First-principles data

compound; symmetry; case; theory; remark; result; measured
Mg2Pt3Ge; R-3m; -; DFT (r2SCAN); -; "density ρ 11.80 g/cc; formation energy with respect to competing phases 36 meV per atom; cohesive energy E_c 4.79 eV/atom; N(E_F) 0.27 per eV per atom"; -
KYb3Si5; Cmcm; no spin; r2SCAN+rVV10; -; "density ρ 5.82 g/cc; cohesive energy E_c 4.06 eV/atom; N(E_F) 0.591 per eV per atom"; -
Al2O3: α-Al2O3 with 1 F and 2 O added, in charge state −1, structure eea4b2; -; -; our DFT code (PBEsol); -; net change in energy since the start -0.11 eV; -
Ca3Al2Si6 (01-13) surface; #164; -; DFT (r2SCAN); -; work function Φ 3.78 eV; -
ThIr (111) surface; #63; -; DFT (PBE); -; E_surf 1.13 J/m^2; -
tetragonal BiOBr; P4/nmm; -; hybrid DFT (HSE06); -; calculated smallest direct gap 3.30 eV; smallest direct gap 3.0 eV (293 K, optical absorption)
K4P2O7; C2/c; -; DFT (r2SCAN); -; mean atomic volume 17.0 Å³ per atom; -
RbPd2S2 (103) surface; #139; -; DFT (r2SCAN); -; E_surf 0.09 J/m^2; -
CdI2-type HfS2; -; -; r2SCAN+rVV10; -; "density ρ 6.00 g/cc; formation energy with respect to competing phases -87 meV per atom; cohesive energy E_c 6.09 eV/atom"; density 6.03 g/cm³ (hexagonal, theoretical density)
ZnSc2Al2O7; R3m; -; DFT (r2SCAN); -; calculated band gap 4.00 eV; -
+0.5% strained H-Si(O)(O)-O-Si-OH dimer; -; -; VASP (PBE, half hole); -; ΔBE(Si 2p, right atom) 1.90 eV; -
ordered Ba0.75Ca0.25Tb2PdO5; #43; -; DFT (r2SCAN); -; "density ρ 8.21 g/cc; formation energy with respect to competing phases 31 meV per atom"; -
NaLaS2; #8; -; DFT (r2SCAN); -; total magnetic moment per atom 0.00 μ_B/atom; -
Si: the Si(001) surface with 1 As, 2 B and 2 H added, structure 6f424f; -; -; our DFT code (PBEsol); -; net change in energy since the start -3.95 eV; -
surface of H2N–Si–Si–CH3 dimers strained by +0.5%; -; -; VASP (PBE, half hole); -; "N 1s chemical shift 0.04 eV; ΔE_B(Si 2p) of the left atom 0.68 eV; ΔBE(Si 2p, right atom) 0.34 eV"; -
β-Sn (101) surface; #141; -; DFT (r2SCAN); -; work function Φ 4.19 eV; Sn (β (white), I41/amd): work function 4.42 eV (photoelectric)
La3CuO5; #160; -; DFT (r2SCAN); -; mean atomic volume 17.4 Å³ per atom; -
film of Ga20In16N36 with strontium impurities (thickness = 400 nm, host doping = 4 × 10¹⁷/cm³); -; -; VASP (PBE+U); -; "energy of the defect level above the VB edge 0.7507 eV; log10(τ_SRH) -8.77 s; open-circuit voltage 1.30 V; solar energy conversion efficiency 5.53 %"; -
Na3MoO3N; #31; -; DFT (r2SCAN); -; total magnetic moment per atom 0.00 μ_B/atom; -
Rb4Zr6SbTe11 (101) surface; #6; -; DFT (r2SCAN); -; E_surf 0.29 J/m^2; -
LaAlN2 (01-12) surface; #152; -; r2SCAN+rVV10; -; ionisation energy 4.05 eV; -
CaSn(BO2)(BO3); #1; spin-paired calculation; DFT (r2SCAN); -; enthalpy of formation -2.40 eV/atom; -
VCo; #123; -; DFT (PBE); -; total magnetic moment per atom 0.00 μ_B/atom; -
SnSe with In impurities at 10^19 cm⁻³, grown at 500 °C under conditions corresponding to 1 on a scale from anion-poor (0) to anion-rich (1); -; -; VASP (PBEsol); in holes, at the solubility limit; log₁₀(doping limit/cm⁻³) 20.08; -
blue gold (AuIn2); -; (110) surface; r2SCAN+rVV10; -; E_surf 0.89 J/m^2; -
CsCl-type YAu (211) surface; -; -; DFT (PBE); -; work function Φ 3.21 eV; -
Li2CaMgF6; Iba2; -; DFT (r2SCAN); -; "density ρ 2.80 g/cc; formation energy with respect to competing phases 45 meV per atom; cohesive energy E_c 4.86 eV/atom"; -
YbNi4As2; P42/mnm; -; DFT (r2SCAN); -; calculated band gap 0.00 eV; band gap 0 eV (a metal, no gap)
Pb5Sn4Te10; C2/m; -; DFT (PBEsol); -; "density ρ 7.48 g/cc; N(E_F) 0.11 per eV per atom"; -
K4MgCl6; R-3c; -; r2SCAN+rVV10; -; enthalpy of formation -2.30 eV/atom; -
CsLa4Sb2 (001) surface; #123; -; DFT (PBE); -; E_surf 0.14 J/m^2; -
cubic ZrOS; -; -; DFT (r2SCAN); -; enthalpy of formation -2.80 eV/atom; -